Simulation summary

## Gd2Fe5Si8 [P-3m1]
PBE+U results
V/N: 14.3 Å^3/atom

## LiPtGa2 [Fm-3m]
GGA-PBEsol results
V/N: 14.2 Å^3/atom
experiment: volume = 13.87 Å³/atom (diffraction)

## Ta2N [P-3m1]
GGA-PBE results
V/N: 13.6 Å^3/atom

## AlBN2 [P-6m2], P = 1 GPa
MACE-MPA-0+D3(BJ) (machine-learned potential) results
V/N: 11.1 Å^3/atom

## PbCuOS [Pmmm]
SevenNet-0 (machine-learned potential) results
V/N: 17.7 Å^3/atom

## CoNi3 [R-3m], +1.5% (0001) biaxial strain
EAM (force field) results
V/N: 11.3 Å^3/atom

## V2CrAu [P4/mmm]
GGA-PBEsol results
V/N: 13.5 Å^3/atom

## Li2TaNbO6 [C2], +0.5% (100) biaxial strain
SevenNet-l3i5 (machine-learned potential) results
V/N: 12.8 Å^3/atom